Simulation summary

Sr2CuF6 (space group Cmce) | B1WC | maximum site-projected spin moment 0.764 Bohr magnetons
Ba2SrAlO (space group P4/mmm), lattice parameters set to Ba2SrInO values | DFT-r2SCAN | average nearest-neighbor distance 2.892 Å | ⟨d_NN⟩ (Al site, 12-fold coordination) 3.832 Å
ZrPtGe (space group Pnma) | HSE12s+SOC | DOS within ~0.4 eV of E_F 0.168 states/eV per atom
HgMoF6 (space group R-3) | DFT-PBEsol | mean atomic volume 20 A^3/atom
Sr4AgCu3 (space group Pmm2), uniaxial [100] strain of +1%, laterally clamped | DFT-r2SCAN | calculated electronic band gap 0.0 eV
C2H2N2O (space group Pnma) | r²SCAN-L | m_h* (harmonic average over directions) 4.211 mₑ
ZnAl2O4 (space group P-42m) | QSGW | calculated electronic band gap 7.3 eV
anatase TiO2 (space group I4_1/amd), -1% isotropic strain within the (001) plane | GFN1-xTB (tight binding) | mean atomic volume 10 A^3/atom; vs experiment: unstrained TiO2 (I41/amd): volume 11.37 Å³/atom (298 K, diffraction)
Cu2SnSeTe2 (space group Cmc2_1), lattice parameters set to Cu2GeSeTe2 values | DFT-r2SCAN | average nearest-neighbor distance 2.446 Å | ⟨d_NN⟩ (Sn site, 4-fold coordination) 2.673 Å
TiNb3CN3 (space group P3m1), uniaxial [11-20] strain of -3.6%, laterally clamped | DFT (LDA) | calculated electronic band gap 0.0 eV
Fe7TlN2 (space group P4/mmm) | PET-OMat-S (machine-learned potential) (remark: without LO-TO splitting) | highest optical phonon frequency at Γ 634 cm-1
SrAuAg (space group C2/m) | SevenNet-l3i5 (machine-learned potential) | Hill-averaged shear modulus G_H 13.73 GPa | E_VRH 37.70 GPa | isotropic Poisson ratio (VRH) 0.372 | longitudinal acoustic velocity (polycrystalline average) 2.842 km/s | shear sound speed (polycrystalline) 1.282 km/s | θ_D^el 145.3 K
ordered In0.5Ga0.5N (space group R-3m) | DFT-PBEsol | calculated electronic band gap 0.5 eV; vs experiment: In0.5Ga0.5N (alloy, wurtzite, P63mc): band gap 1.75 eV (film, 295 K, optical absorption)
C5H5Cl3Ti (space group P2_1/m), under an applied pressure of 1.5 GPa | DFT (LDA) (remark: doubtful: the cell may not be fully relaxed) | effective mass of electrons 3.31 mₑ
CaCuO2 (space group Cmmm) | DFT-PBEsol | unit-cell parameter a 5.360 Å | b 10.97 Å | c-axis length 3.138 Å | density 4.881 g/cm^3 | average nearest-neighbor distance 2.051 Å
VReSe4 (space group Cm) | r²SCAN-L | DOS within ~0.2 eV of E_F 0.314 states/eV per atom